| compound | space group | system | method | remark | result | lab value |
|---|---|---|---|---|---|---|
| Al2ScN3 | P3m1, no. 156 | +1% biaxial strain in the (0001) plane | AM05 | - | elastic strain energy 2.795 meV atom⁻¹; average in-plane stress (tensile positive) 3.632 GPa | - |
| CuGe3Se3Te | P4/mmm, no. 123 | - | MACE-MPA-0 (machine-learned potential) | - | formation energy -0.11 eV per atom | - |
| ordered GaP0.4As0.6 | Imm2, no. 44 | - | HSE06@PBE | - | theoretical direct band gap 1.807 eV | GaP0.4As0.6 (alloy, F-43m): band gap = 1.91 eV (300 K) |
| Cd3B2Pb3C2 | P-6m2, no. 187 | at 12 GPa | revPBE | - | N(E) within ~0.2 eV of EF 0.331 states/eV per atom | - |
| Hg2ZnSTe2 | P3m1, no. 156 | - | PBEsol | - | formation energy -0.25 eV per atom | - |
| FeMnAs | P4/nmm, no. 129 | +1.5% uniaxial strain along [110] | PBE | - | lattice constant a 3.752 angstrom; unit cell dimension c 5.808 angstrom; volumetric mass density 7.546 g/cm3; mean nearest-neighbour (NN) spacing 2.404 angstrom; shortest bond length from Mn to its first coordination sphere 2.482 angstrom; longest Mn–X distance (X = first-shell neighbor) 2.710 angstrom | unstrained FeMnAs (Cu2Sb type, P4/nmm): a = 3.735, c = 6.035 Å |
| PbSiGe2 | P3m1, no. 156 | +0.75% biaxial strain in the (0001) plane | r²SCAN | - | total density of states (TDOS) at EF 0.194 states/eV per atom | - |
| MoSTe | R3m, no. 160 | +3.6% biaxial strain in the (0001) plane, other dimensions held | LDA+SOC | doubtful: the gap is so narrow that the bands may be crossed or inverted | theoretical VBM–CBM gap 0.13 eV | - |
| TaNbO5 | P21/m | -1.5% biaxial strain in the (001) plane | PBEsol | - | elastic strain energy 6.914 meV atom⁻¹; average in-plane stress (tensile positive) -5.545 GPa | - |
| VSeTe | - | sheet | HSE03 | doubtful: the run may have ended in a false, metastable or unconverged electronic or spin state | maximum local spin moment 1.537 Bohr magnetons | - |
| otavite (cadmium(II) carbonate) | - | - | PBE | - | theoretical VBM–CBM gap 2.61 eV | - |
| silicon(IV) selenide | P3121, no. 152 | -1% biaxial strain in the (0001) plane | RPBE | - | elastic strain energy 0.473 meV atom⁻¹; average in-plane stress (tensile positive) -0.447 GPa | - |
| CuAu-I ordered Ga0.5In0.5As | P-4m2, no. 115 | +0.5% biaxial strain in the (001) plane | PBEsol | - | elastic strain energy 0.346 meV atom⁻¹; average in-plane stress (tensile positive) 0.444 GPa | - |
| PdCs2F6 | Fm-3m, no. 225 | - | PBEsol | - | lowest optical-branch frequency at the BZ center (negative for an imaginary mode) 58.39 cm^-1 | - |
| NiOs2O6 | R-3m, no. 166 | - | PBE+U | - | maximum local spin moment 1.720 Bohr magnetons | - |
| L10 PtCo | - | - | MS2 | - | net magnetization 1.11 Bohr magnetons per atom | net moment = 1.2 μB/atom |
| BaB2ZrO6 | R-3, no. 148 | -3% biaxial strain in the (0001) plane, other dimensions held | PBEsol | - | average in-plane stress (tensile positive) -10.88 GPa | - |
| TiV3O6 | R3 | +1% biaxial strain in the (0001) plane | MACE-MPA-0 (machine-learned potential) | - | elastic strain energy 1.909 meV atom⁻¹; average in-plane stress (tensile positive) 2.837 GPa | - |
| ordered Sc0.75Ga0.25N | R-3m, no. 166 | -3.6% biaxial strain in the (0001) plane, other dimensions held | MACE-MPA-0+D3(BJ) (machine-learned potential) | - | elastic strain energy 54.10 meV atom⁻¹; average in-plane stress (tensile positive) -24.54 GPa | - |
| W2NbCN2 | P3m1, no. 156 | at 4 GPa | PBEsol | - | volume per atom 12.1 Å3/atom | - |
| GeSi4C4Sn | Imm2, no. 44 | - | PBE+D3(BJ) | doubtful: it includes the strain energy of another functional's geometry | formation energy 0.05 eV per atom | - |
| SbNbSe4 | P-6m2, no. 187 | - | PBE+D3(BJ) | - | volume per atom 23.1 Å3/atom | - |
| Ga4ScYN6 | Cm, no. 8 | - | PBEsol | doubtful | hole effective mass (harmonic mean over directions) 1.459 m₀ | - |
| yttrium zirconate pyrochlore | - | - | r²SCAN | doubtful | hole effective mass (harmonic mean over directions) 1.254 m₀ | - |
| AgAuCsCl3 | Ama2, no. 40 | +2.4% biaxial strain in the (001) plane | PBE | - | conduction-band effective mass 0.99 m₀ | - |
| HfSiC2 | P63mc | -2.25% biaxial strain in the (0001) plane | PET-OMAD-S (machine-learned potential) | - | volume per atom 12.7 Å3/atom | - |
| indium(III) phosphide | P-6m2, no. 187 | - | PET-OMat-S (machine-learned potential) | - | volume per atom 22.2 Å3/atom | InP (F-43m): volume = 25.03 Å³/atom (diffraction) |
| ordered CdS0.25Se0.75 | P3m1, no. 156 | - | PET-MAD-S 1.6 (machine-learned potential) | - | volume per atom 27.9 Å3/atom | - |
| ordered PbTe0.5S0.5 | Fmmm, no. 69 | at 4 GPa | PET-OMat-S (machine-learned potential) | - | volume per atom 27.2 Å3/atom | - |
| vanadium hemicarbide | Fd-3m, no. 227 | - | r²SCAN | - | lowest optical-branch frequency at the BZ center (negative for an imaginary mode) 176.8 cm^-1 | - |
| ordered In0.5Al0.5P | P-4m2, no. 115 | - | PW91 | - | volume per atom 23.7 Å3/atom | - |
| ordered GaP0.5As0.5 | P3m1, no. 156 | +2.4% biaxial strain in the (0001) plane | PBE+D3 | - | theoretical direct band gap 0.489 eV | GaP0.5As0.5 (alloy, F-43m): smallest direct gap = 2.04 eV (polycrystal, 1e+17 carriers per cm³, 300 K, electroreflectance) |